Calculated properties

Fe1 In1 Si2 [Cmcm, #63] / SevenNet-0 (machine-learned potential) (remark: doubtful: it relaxed to a cell whose proportions differ from the given one's by over 8%; without LO-TO splitting) / top optical phonon 387 cm-1
Fe1 In5 [I4/mcm, #140] / PET-OMat-S (machine-learned potential) (remark: without LO-TO splitting) / top optical phonon 215 cm-1
F1 H5 Sn1 Tl2 [I4mm, #107] / SevenNet-0 (machine-learned potential) (remark: doubtful: it relaxed to a cell whose proportions differ from the given one's by over 8%; without LO-TO splitting) / top optical phonon 1686 cm-1
Cs2 F6 Si1 [Fm-3m, #225] / DFT-PBEsol (remark: without LO-TO splitting) / top optical phonon 710 cm-1; vs expt.: highest zone-centre phonon = 723 cm⁻¹ (powder, infrared absorption in Nujol mull)
F3 K3 O3 Te1 [R3, #146] / DFT-PBEsol (remark: without LO-TO splitting) / top optical phonon 763 cm-1
Mg1 Ni4 Sn2 Sr1 [R-3m, #166] / SevenNet-l3i5 (machine-learned potential) (remark: without LO-TO splitting) / top optical phonon 341 cm-1
Ge1 Hf1 Ni4 Zn2 [P4/mmm, #123] / MACE-MPA-0 (machine-learned potential) (remark: doubtful: it relaxed to a cell whose proportions differ from the given one's by over 8%; without LO-TO splitting) / top optical phonon 217 cm-1
Al1 Mn1 Pd6 [P4/mmm, #123] / DFT-r2SCAN (remark: without LO-TO splitting) / top optical phonon 230 cm-1
F7 K1 Mn2 [Cmmm, #65] / PET-OMat-S (machine-learned potential) (remark: without LO-TO splitting) / top optical phonon 558 cm-1
C7 Si2 Sn7 [P3m1, #156] / SevenNet-l3i5 (machine-learned potential) (remark: doubtful: it relaxed to a cell whose proportions differ from the given one's by over 8%; without LO-TO splitting) / top optical phonon 1068 cm-1
Cu1 F6 Pb1 [P-31c, #163] / SevenNet-0 (machine-learned potential) (remark: without LO-TO splitting) / top optical phonon 415 cm-1
Zr5Si2C3 [R-3m] / DFT-PBEsol (remark: without LO-TO splitting) / top optical phonon 609 cm-1
Bi1 Ge1 I6 Tl1 [P312, #149] / PET-OMat-S+D3(BJ) (machine-learned potential) (remark: without LO-TO splitting) / top optical phonon 139 cm-1
Ag2 Cu1 Sn2 [I4/mmm, #139] / HISS (remark: without LO-TO splitting) / top optical phonon 166 cm-1
Bi1 O1 S2 Sb1 [P4/nmm, #129] / MACE-MPA-0+D3(BJ) (machine-learned potential) (remark: without LO-TO splitting) / top optical phonon 511 cm-1
Sc2PBi [P63/mmc] / DFT-PBEsol (remark: without LO-TO splitting) / top optical phonon 339 cm-1
C2 Hf1 N2 Nb2 Ta1 [C2/m, #12] / SevenNet-0 (machine-learned potential) (remark: without LO-TO splitting) / top optical phonon 599 cm-1
C<sub>6</sub>H<sub>11</sub>I<sub>3</sub>N<sub>2</sub>O [P2<sub>1</sub>/c, #14] / DFT-PBEsol (remark: without LO-TO splitting) / top optical phonon 3430 cm-1
Co3 Pd2 [P-3m1, #164] / EAM (force field) (remark: without LO-TO splitting) / top optical phonon 312 cm-1
In1 Li2 Na1 Rb4 Te4 [I-42m, #121] / PET-OMat-S (machine-learned potential) (remark: without LO-TO splitting) / top optical phonon 214 cm-1
SbSeI [P63mc] / rev-vdW-DF2 (remark: without LO-TO splitting) / top optical phonon 198 cm-1; vs expt.: SbSeI (Pnma): highest zone-centre phonon = 206 cm⁻¹ (film, Raman scattering)
PtAg3 [I4/mmm] / PET-OMat-S (machine-learned potential) (remark: without LO-TO splitting) / top optical phonon 172 cm-1
Ag4 As2 Mg1 [R-3m, #166] / PET-OMat-S (machine-learned potential) (remark: without LO-TO splitting) / top optical phonon 182 cm-1
Ag2 Al2 Cu1 [I4/mmm, #139] / DFT-HSE06 (remark: without LO-TO splitting) / top optical phonon 281 cm-1
Al5 As1 Ga1 P5 [P3m1, #156] / PET-OMAD-S (machine-learned potential) (remark: without LO-TO splitting) / top optical phonon 463 cm-1
MgSn2Sb2 [R-3m] / PET-MAD-S 1.6 (machine-learned potential) (remark: without LO-TO splitting) / top optical phonon 169 cm-1
Hf1 Li1 Ni4 [F-43m, #216] / SevenNet-l3i5 (machine-learned potential) (remark: without LO-TO splitting) / top optical phonon 350 cm-1
Heusler MnPd2Sb [Fm-3m] / PET-OMat-S (machine-learned potential) (remark: without LO-TO splitting) / top optical phonon 150 cm-1
Ag8 Sc1 Zr1 [C2/m, #12] / DFT-r2SCAN (remark: without LO-TO splitting) / top optical phonon 242 cm-1
Ti7W6O30 [P3] / MACE-MPA-0 (machine-learned potential) (remark: without LO-TO splitting) / top optical phonon 936 cm-1
Cu7 Sn1 [Fm-3m, #225] / SevenNet-0 (machine-learned potential) (remark: without LO-TO splitting) / top optical phonon 223 cm-1
Ba4NiSbO8 [Cmmm] / SevenNet-0 (machine-learned potential) (remark: without LO-TO splitting) / top optical phonon 626 cm-1